First-principles data

When Co3Zn2 (R-3m) (no spin) is calculated with DFT (PBE), the computed band gap E_g is 0.0 eV.
We ran optB88-vdW on monoclinic PtZrP2Cl2 (P2/m) and found that its computed band gap E_g is 0.0 eV.
We ran DFT (PBE) on orthorhombic ordered Mg0.25Zn0.75O (Pmm2) (-0.75% biaxial strain in the (001) plane) and found that its computed band gap E_g is 1.2 eV. Measurements on Mg0.25Zn0.75O (alloy, wurtzite, P63mc) find a band gap of 3.8 eV (film, 300 K, optical absorption).
When SnSiO4 (Cmmm) (+4.5% shear strain between [100] and [010]) is calculated with DFT (PBEsol), the computed band gap E_g is 2.1 eV.